We ran PBE+U on Au2F7FeNi (No. 74) and found that its lattice constant a is 7.657 Å, its lattice constant b is 10.92 Å and its lattice constant c is 7.380 Å.
When pyrite-type RuTe2 (+1% biaxial strain in the (001) plane) is calculated with r²SCAN, the volume is 22.6 Å³ per atom. When unstrained RuTe2 (Pa-3) is measured, the volume is 21.75 Å³/atom (diffraction).
When FeSn2 (No. 69) (-1% uniaxial strain along [001]) is calculated with GGA-PBEsol, the net moment is 0.00 μB per atom.
We ran GGA-PBEsol on AsGa3PSb (No. 8) and found that its energy of formation is -0.25 eV per atom.